With SevenNet-l3i5 (machine-learned potential), we obtain for Al4Nb7Mo (I4/mmm, tetragonal) (remark: doubtful: it relaxed to a cell whose proportions differ from the given one's by over 8%) a volume of 17.3 Å³ per atom.

Calculations on InGa2P3 (I-4m2) (+1.2% biaxial strain in the (001) plane) with PBEsol yield a lowest optical phonon at the zone centre (negative if imaginary) of 73.98 cm⁻¹, a mean lattice thermal conductivity at 300 K of 44.32 W/(m K), a lattice thermal conductivity across the c axis at 300 K of 50.36 W/(m K) and a mean lattice thermal conductivity at 300 K with a single isotope of each element of 46.22 W/(m K).

With vdW-DF-cx, we obtain for Sn4Ge7Si (P3m1, trigonal) (remark: doubtful: it includes the strain energy of another functional's geometry) a formation energy of 0.10 eV per atom.

Calculations on LiAg5Sb2O8 (P-4, tetragonal) with HSE06 (remark: doubtful) yield a calculated band gap of 1.21 eV.

Calculations on Ga3PAsSb (Imm2, orthorhombic) with PET-OMat-S (machine-learned potential) yield a volume of 24.8 Å³ per atom.

Calculations on delafossite silver aluminate (R-3m, rhombohedral) (+0.8% biaxial strain in the (10-10) plane) with B1WC yield a volume of 10.9 Å³ per atom. As measured, unstrained AgAlO2 (P63/mmc) has a volume of 11.09 Å³/atom (diffraction).

With r²SCAN+rVV10, we obtain for AsSb3Se4Te2 (Pm, monoclinic) (remark: doubtful: the gap is so narrow that the bands may be inverted) a hole mass (harmonic mean over directions) of 0.231 m_e.

With HSE06, we obtain for LaNiBi (P6_3/mmc, hexagonal) (remark: without LO-TO splitting) a highest zone-center phonon frequency of 180 cm⁻¹.

With PBEsol, we obtain for Y3PdAl3Ge2 (P-62m, hexagonal) a lowest optical phonon at the zone centre (negative if imaginary) of 105.9 cm⁻¹, a resistivity from phonons at 300 K (in the basal plane) of 46.22 μΩ cm, a resistivity from phonons at 300 K (along c) of 64.28 μΩ cm, an electron-phonon coupling constant λ of 0.427 and an electrons' mean free path at 300 K of 5.645 nm.

Calculations on L12 TiIr3 (Pm-3m, cubic) (+2% biaxial strain in the (001) plane) with HSE06 yield a volume of 14.4 Å³ per atom. Measurements on unstrained TiIr3 (Pm-3m) find a volume of 14.36 Å³/atom (diffraction).

Calculations on Ca2AuO2Cl (R-3m, rhombohedral) with HSE06 yield a calculated band gap of 4.12 eV.

With LDA, we obtain for full-Heusler MnIr2Al a calculated band gap of 0.00 eV.

Calculations on MgPbSn4Se6 (P2/m, monoclinic) (+3.6% shear strain between [001] and [010]) with PBEsol yield an energy relative to the unstrained cell of 4.489 meV/atom and a shear stress of 1.545 GPa.

With TM, we obtain for TiV4W (F-43m, cubic) (-1% biaxial strain in the (001) plane) a density of states within about 0.2 eV of the Fermi level of 1.565 states/eV per atom, an energy relative to the unstrained cell of 2.449 meV/atom and a mean in-plane stress, positive in tension of -2.673 GPa.

Calculations on ZrSSe (P21/m) (+1.5% biaxial strain in the (100) plane, other dimensions held) with r²SCAN+D3(BJ) yield an energy relative to the unstrained cell of 5.095 meV/atom and a mean in-plane stress, positive in tension of 2.173 GPa.

With r2SCAN, we obtain for Hf2CAs (P6_3/mmc, hexagonal) a density of 11.63 g/cm³, a mean distance to the nearest neighbour of 2.435 Å, a lattice constant a of 3.450 Å, a lattice constant c of 12.29 Å and a mean distance from the Hf site to its 3 nearest neighbours of 2.343 Å.

Calculations on ZrV3 (Fm-3m) with PET-MAD-S 1.6 (machine-learned potential) yield a volume of 15.5 Å³ per atom.

With r2SCAN, we obtain for RbLaIn2Cl6 (R3, rhombohedral) a lowest optical phonon at the zone centre (negative if imaginary) of 36.38 cm⁻¹, a mean electronic relative permittivity of 3.074, a long-wavelength refractive index (mean over directions) of 1.753 and a birefringence (extraordinary less ordinary index) of -0.025.

Calculations on Ge2BiAsTe5 (Cm) with MACE-MPA-0 (machine-learned potential) yield a formation energy of -0.08 eV per atom.

Calculations on ordered BaS0.25Se0.75 (P4/mmm, tetragonal) with r2SCAN yield a hole mass (harmonic mean over directions) of 0.565 m_e.

Calculations on rutile hafnium oxide (P4_2/mnm, tetragonal) (-2% biaxial strain in the (001) plane) with PET-OMat-S (machine-learned potential) yield an energy relative to the unstrained cell of 11.81 meV/atom and a mean in-plane stress, positive in tension of -7.599 GPa.

Calculations on MgHgGe2As3P (P1, triclinic) with LDA (remark: doubtful: it includes the strain energy of another functional's geometry) yield a formation energy of -0.12 eV per atom.

Calculations on InGa3AlN5 (R3m) with PBEsol (remark: doubtful) yield a static dielectric constant of 11.1.

With rVV10+SOC, we obtain for MnZnSe2 (P-4m2, tetragonal) (remark: not the ground state) a largest spin moment on one atom of 4.207 μB and a largest orbital moment on one atom, in size of 0.018 μB.

With PBEsol, we obtain for HfNi4Au (F-43m, cubic) a bulk modulus of 216 GPa.

Calculations on In5Sn (Cmmm, orthorhombic) with LDA yield a density of states within about 0.2 eV of the Fermi level of 0.471 states/eV per atom.

Calculations on Y5Sc3O4 (C2, monoclinic) with MACE-MPA-0 (machine-learned potential) yield a formation energy of -1.93 eV per atom.

Calculations on KTiF2Cl2 (P4/mmm, tetragonal) with PBEsol yield a volume of 20.6 Å³ per atom.

With MACE-MPA-0 (machine-learned potential), we obtain for Sr2ScSbO6 (C2/m, monoclinic) a volume of 13.4 Å³ per atom.

With HSE06, we obtain for B3 aluminum antimonide (+1.5% shear strain between [110] and [001]) (remark: without LO-TO splitting) a highest zone-center phonon frequency of 321 cm⁻¹. When unstrained AlSb (F-43m) is measured, the highest zone-centre phonon is 319 cm⁻¹ (infrared reststrahlen reflectivity).

Calculations on MgS2 (Pnnm, orthorhombic) with r2SCAN yield a lowest optical phonon at the zone centre (negative if imaginary) of 91.62 cm⁻¹, a mean lattice thermal conductivity at 300 K of 12.09 W/(m K) and a mean lattice thermal conductivity at 300 K with a single isotope of each element of 12.35 W/(m K).

With DD-RSH-CAM, we obtain for Ca2SnO4 (Pbam) a calculated smallest direct gap of 6.145 eV. As measured, it has a band gap of 5.05 eV.